HSE06@PBE run on Mg3Zn5S7Se (space group P3m1), ε_biax = -1% in the (11-20) plane finished: calculated E_gap = 2.85 eV
DFT (PBE) run on SrScIr4 (space group F-43m), ε_biax = +3% in the (001) plane finished: calculated E_gap = 0.00 eV
r²SCAN+rVV10 run on NaAgCr2F8 (space group Immm) finished: calculated E_gap = 1.88 eV
optB86b-vdW run on Nb4CrCN4 (space group R3m) finished: calculated E_gap = 0.00 eV
GW (G₀W₀@PBE) run on lead monoxide (space group Pmn21), lattice parameters set to SnO values finished: calculated E_gap = 1.95 eV [experimental value: unstrained PbO (tetragonal, P4/nmm): band gap 1.9 eV (indirect)]
DFT (PBEsol) run on ZrPdS4 (space group P2/m) finished: calculated E_gap = 0.00 eV
GW (G₀W₀@PBE) run on hafnium titanate (space group Cmmm) finished: calculated E_gap = 3.65 eV [experimental value: HfTiO4 (orthorhombic, Pbcn): optical gap 3.42 eV (nanostructure, nanocrystalline sputtered film, allowed indirect transition, optical transmission)]
DFT (r2SCAN) run on stannous oxide, atomically thin sheet, lattice parameters set to PbO values finished: calculated E_gap = 2.88 eV
GW (G₀W₀@PBE) run on ScHO2 (space group Cmc21), external pressure of 6 GPa finished: calculated E_gap = 6.82 eV
rev-vdW-DF2 run on CuCd4As3 (space group P-6m2), external pressure of 6 GPa finished: calculated E_gap = 0.00 eV
hybrid DFT (HSE06) run on Bi4SSeTe4 (space group C2/m), at 4 GPa finished: calculated E_gap = 0.22 eV
GW (G₀W₀@PBEsol) run on laurite (ruthenium disulphide), external pressure of 9 GPa finished: calculated E_gap = 0.70 eV [experimental value: RuS2 (Pa-3) at ambient pressure: band gap 1.4 eV]
DFT-LDA run on La4Bi3 (space group I-43d) finished: calculated E_gap = 0.00 eV [experimental value: band gap 0 eV (anti-Th3P4 type, a metal, no gap)]
DFT (PBE) run on stannous sulfate, atomically thin sheet, -1% equibiaxial in-plane strain finished: calculated E_gap = 4.41 eV
hybrid DFT (HSE06) run on CdZnO2 (space group P3m1) finished: calculated E_gap = 1.45 eV
DFT-LDA run on 1T-HfS2 (space group P-3m1), -0.5% biaxial strain in the (0001) plane finished: calculated E_gap = 0.57 eV [experimental value: HfS2 (P-3m1): band gap 1.96 eV (n-type)]
DFT (PBEsol) run on hexagonal ReB2 (space group P63/mmc), -2% uniaxial strain along [1-100] finished: calculated E_gap = 0.00 eV
DFT (r2SCAN) run on Mo3Co (space group P4/mmm) finished: calculated E_gap = 0.00 eV
WC run on sodium sulphide (space group P63/mmc), external pressure of 8 GPa finished: calculated E_gap = 2.23 eV
WC run on marcasite-type FeSe2 (space group Pnnm) finished: calculated E_gap = 0.27 eV [experimental value: band gap 0.9 eV]
DFT (PBEsol) run on HfWCN (space group P4/mmm), on the lattice of HfNbCN finished: calculated E_gap = 0.00 eV
PBE+D3(BJ) run on InGa2BN4 (space group Cm), at 20 GPa finished: calculated E_gap = 1.24 eV
SCAN run on GeBi2Ga2S7 (space group P-3m1) finished: calculated E_gap = 0.00 eV
HSEsol run on InScO3 (space group P63/mmc) finished: calculated E_gap = 3.84 eV
r²SCAN+rVV10 run on Ba2TiZrO6 (space group P4/mmm) finished: calculated E_gap = 2.66 eV [experimental value: Ba2TiZrO6 (alloy, Pm-3m): band gap 3.3 eV (diffuse reflectance)]
DFT (PBE) run on KBaH3 (space group Pm-3m) finished: calculated E_gap = 1.89 eV
HSE06@PBE run on Ba3AlPO7 (space group P63mc) finished: calculated E_gap = 4.95 eV
GW (G₀W₀@PBE) run on Mg3ZnO4 (space group P4/mmm), -3.6% uniaxial strain along [001] finished: calculated E_gap = 4.69 eV
GFN1-xTB (tight binding) run on ZrMo3S8 (space group Pmm2), biaxially strained by +2.4% in the (010) plane, cell otherwise fixed (remark: doubtful: it relaxed to a cell whose proportions differ from the given one's by over 8%) finished: calculated E_gap = 0.19 eV
hybrid DFT (HSE06) run on SnPtS2Se2 (space group Pm), external pressure of 8 GPa finished: calculated E_gap = 0.32 eV
DFT (PBEsol) run on PbSi2C2Sn (space group Imm2) finished: calculated E_gap = 0.00 eV
DFT-LDA run on manganese gallium nitride (space group Pm-3m), [110], [001] shear strain component = +5.4% finished: calculated E_gap = 0.00 eV